Computed values

Compound & Space group & Case & measured & Functional & Remark & Result \\
\hline
low quartz (SiO$_{2}$) & - & - & volume = 12.58 Å³/atom (298 K, diffraction) & non-SCC DFTB (tight binding) & - & V/N 12.3 Å3/atom \\
cubic spinel CdCr$_{2}$O$_{4}$ & - & - & volume = 11.34 Å³/atom (diffraction) & DFT (PBEsol) & - & V/N 11.3 Å3/atom \\
RuCoPtSi6 & Cmmm & - & - & MACE-MPA-0 (machine-learned potential) & - & formation energy -0.41 eV per atom \\
Cd$_{3}$ZnS$_{4}$ & P3m1 & - & - & Stillinger-Weber (force field) & - & V/N 23.4 Å3/atom \\
monoclinic HfO2 & P21/c & at 5 GPa & - & DFT (PBE) & doubtful & hole effective mass (harmonic mean over directions) 2.646 m_e \\
Li3In2CoO6 & C2/m & - & - & PET-OMAD-S (machine-learned potential) & - & arithmetic mean of the Voigt and Reuss shear moduli 51.30 GPa; Hill-averaged Young's modulus 132.8 GPa; Poisson's ratio ν$_{H}$ in the Hill approximation 0.294; longitudinal wave speed c$_{L}$ in a polycrystal 5.588 km/s; transverse wave speed c$_{T}$ in a polycrystalline solid 3.019 km/s; Debye temperature (elastic) 466.2 K \\
h-BN & P63/mmc & - & volume = 9.04 Å³/atom (diffraction) & DFT (LDA) & - & V/N 8.7 Å3/atom \\
Cs2SnBr3I3 & Fmm2 & +1.2% biaxial strain in the (100) plane & unstrained Cs2SnBr3I3 (cubic, Fm-3m): band gap = 1.43 eV & HSE06@PBE & - & calculated E$_{g}$ (direct) 1.332 eV \\
α-CsCl & - & -1% biaxial strain in the (111) plane & unstrained CsCl (Pm-3m): electronic permittivity = 2.6, refractive index = 1.6418 (at 589 nm) & DFT (PBEsol) & - & lowest zone-center optical phonon frequency (negative if imaginary) 89.05 cm⁻¹; mean high-frequency relative permittivity 3.007; static refractive index n(0) averaged over directions 1.734; extraordinary minus ordinary refractive index -0.006 \\
wurtzite InAs & - & - & InAs (F-43m): volume = 27.79 Å³/atom (diffraction) & r²SCAN+D4 & - & V/N 28.2 Å3/atom \\
PrLaAl$_{2}$Si$_{2}$ & Imm2 & - & - & PET-OMat-S (machine-learned potential) & - & bulk modulus B$_{0}$ 80 GPa \\
Ba$_{4}$Ti$_{3}$O$_{10}$ & Cmce & -2.4% uniaxial strain along [010] & - & DFT (PBEsol) & doubtful & hole effective mass (harmonic mean over directions) 1.594 m_e \\
SiGe & R3m & - & - & mBJ & - & calculated E$_{g}$ (direct) 1.378 eV \\
CsCl-type RuTi & - & - & volume = 14.47 Å³/atom (diffraction) & DFT (PBE) & - & V/N 14.7 Å3/atom \\
WMo & R$\bar{3}$m & at 6 GPa & - & DFT (r2SCAN) & - & average DOS within approximately ±0.2 eV of the Fermi level 0.688 states/eV per atom; Fermi-surface average of v$_{F}$ 7.252 10⁵ m/s \\
InGaO$_{3}$ & R3c & +1.6% biaxial strain in the (0001) plane & - & DFT (r2SCAN) & - & ΔE vs. the undeformed cell 7.227 meV per atom; mean biaxial stress (tension positive) 6.478 GPa \\
MgCd5S6 & P3m1 & on the lattice of MgCd5Se6 & - & HSE06@PBE & - & calculated E$_{g}$ 1.94 eV \\
Na6GeO & P-6m2 & - & - & SevenNet-l3i5 (machine-learned potential) & - & V/N 22.2 Å3/atom \\
B2 LiHg & - & - & - & RPBE & - & average DOS within approximately ±0.2 eV of the Fermi level 0.298 states/eV per atom; Fermi-surface average of v$_{F}$ 11.83 10⁵ m/s \\
Ba$_{2}$CuCrF$_{8}$ & Fmmm & +1.5% biaxial strain in the (100) plane & - & PET-OMat-S (machine-learned potential) & - & V/N 17.7 Å3/atom \\
HfWO$_{5}$ & Pmn2$_{1}$ & +1% biaxial strain in the (010) plane, other dimensions held & - & DFT (PBEsol) & - & ΔE vs. the undeformed cell 3.469 meV per atom; mean biaxial stress (tension positive) 4.229 GPa \\
ordered ZnS$_{0.25}$Se$_{0.25}$Te$_{0.5}$ & No. 10 & - & - & MACE-MPA-0 (machine-learned potential) & - & lowest zone-center optical phonon frequency (negative if imaginary) -85.41 cm⁻¹ \\
3R-GaSe & - & +2% biaxial strain in the (0001) plane & unstrained GaSe (R3m): band gap = 2.0 eV & optB88-vdW & doubtful: the gap is so narrow that the bands may be crossed or inverted & calculated E$_{g}$ 0.08 eV \\
Co$_{3}$Sn$_{3}$Si & Cm & - & - & DFT (PBEsol) & - & V/N 16.3 Å3/atom \\